BaSr2Zn (P4mm) was studied in DFT (PBEsol) (remark: doubtful), where its mean Fermi velocity equals 2.873 10⁵ m/s.
Within r2SCAN meta-GGA, SnSe$_{2}$O$_{6}$ (#14) ((100) in-plane biaxial strain of +1.2%) (remark: without LO-TO splitting) is found to have a top optical phonon of 884 cm⁻¹.
Within r2SCAN+SOC, YInSc$_{2}$Al$_{2}$N$_{6}$ (#8) is found to have a volume of 11.1 Å³ per atom.
BaCaAu$_{2}$Ag$_{2}$ (#164) (P = 2 GPa) was studied in HSE06 hybrid DFT, where its computed band gap equals 0.00 eV.
Within DFT (PBEsol), Na$_{2}$LiOCl (#123) is found to have an elastic constant C33 of 103.5 GPa, an elastic constant C44 of 25.19 GPa, a Poisson's ratio (Hill average) of 0.220, a longitudinal speed of sound in a polycrystal of 5.940 km/s, a transverse speed of sound in a polycrystal of 3.561 km/s and an elastic Debye temperature of 469.1 K.
Within DFT (PBEsol), Nb$_{2}$Tl (#139) is found to have a volume of 19.2 Å³ per atom.
KAgPtF$_{6}$ (#149) was studied in PET-MAD-S 1.6+D3(BJ) (machine-learned potential) (remark: without LO-TO splitting), where its top optical phonon equals 592 cm⁻¹.
LiBa$_{4}$AgC$_{2}$O$_{10}$ (#121) was studied in HSE06 hybrid DFT, where its computed smallest direct gap equals 3.398 eV, its shear modulus (Hill average) equals 29.29 GPa, its Young's modulus (Hill average) equals 76.99 GPa, its elastic constant C11 equals 138.9 GPa, its elastic constant C12 equals 38.89 GPa and its elastic constant C13 equals 41.72 GPa.
CaMgSeS (#38) (-3.6% uniaxial deformation along [010], cell otherwise fixed) was studied in MACE-MPA-0 (machine-learned potential) (remark: without LO-TO splitting), where its top optical phonon equals 336 cm⁻¹.
Within r2SCAN meta-GGA, MnFe$_{2}$Ni (#123) (P = 2.5 GPa) (remark: without LO-TO splitting) is found to have a top optical phonon of 315 cm⁻¹.
Within DFT-LDA, Sr$_{3}$PbS$_{4}$ (#123) is found to have a computed smallest direct gap of 1.172 eV.
Within AM05, Nb$_{2}$MoZn (#123) is found to have a computed band gap of 0.00 eV.
BaZnGa$_{2}$Al (#119) was studied in HSE03+SOC, where its volume equals 22.5 Å³ per atom.
Within r2SCAN meta-GGA, W3Mo5 (P4/mmm) (on the lattice of W3Cr5) is found to have a mean distance to the nearest neighbour of 2.571 Å and a mean distance from the Mo site to its first shell of neighbours of 2.723 Å.
Within DFT (PBEsol), NiSn (#194) is found to have a volume of 16.8 Å³ per atom. Measurements on it find a volume of 18.18 Å³/atom (diffraction).
Within r2SCAN meta-GGA, Li$_{4}$AgBr$_{5}$ (#160) is found to have a hole mass (harmonic mean over directions) of 1.358 m_e.